Q: What does PBEsol give for Sc3Al2InN6 in P-1 (P-1 order with 43% unlike pairs)?
A: The V/N is 10.5 Å³/atom.

Task: estimate the PBE result for fluorite-type PtSn2.
Answer: V/N 23.4 Å³/atom
Experimentally, it has a volume of 22.19 Å³/atom (diffraction).